Calculated properties

Task: estimate the DFT-r2SCAN result for Ca2CdAs2 [Cmc2_1].
Answer: formation enthalpy -1.12 eV atom⁻¹

Task: estimate the DFT-r2SCAN result for NiCu3Al8 [Pm-3m].
Answer: formation enthalpy -0.28 eV atom⁻¹

Q: What does DFT-r2SCAN give for NiRu4Al5 [P4/m]?
A: The formation enthalpy is -0.75 eV atom⁻¹.

Q: What does DFT-r2SCAN give for TaNbSi [P4/mbm]?
A: The formation enthalpy is -0.62 eV atom⁻¹.

Task: estimate the DFT-r2SCAN result for perovskite calcium manganite [Pnma].
Answer: formation enthalpy -2.62 eV atom⁻¹
Experiment gives CaMnO3 (Pnma) a formation enthalpy of -1238 kJ/mol, or -2.566 eV/atom (powder).

Task: estimate the DFT-r2SCAN result for Al2Si34C35O [Pmm2].
Answer: formation enthalpy -0.34 eV atom⁻¹

Task: estimate the DFT-HSE06 result for SrHf(BO3)2 [R-3].
Answer: formation enthalpy -3.08 eV atom⁻¹

Task: estimate the DFT-HSE06 result for Zn3Ga4Ge3N10 [P2_1].
Answer: formation enthalpy -0.37 eV atom⁻¹

Task: estimate the DFT-r2SCAN result for NaCaLa4Pt6As6 [R-3].
Answer: formation enthalpy -1.26 eV atom⁻¹

Q: What does DFT-r2SCAN give for Zn4O(BO3)2 [F4_132]?
A: The formation enthalpy is -1.91 eV atom⁻¹.

Task: estimate the r²SCAN+rVV10 result for monoclinic Ga2S3 [Cc].
Answer: formation enthalpy -0.82 eV atom⁻¹
Experimentally, it has a formation enthalpy of -122.8 kcal/mol (298 K).

Task: estimate the r²SCAN+rVV10 result for Rb2LiSbCl6 [Fm-3m].
Answer: formation enthalpy -1.80 eV atom⁻¹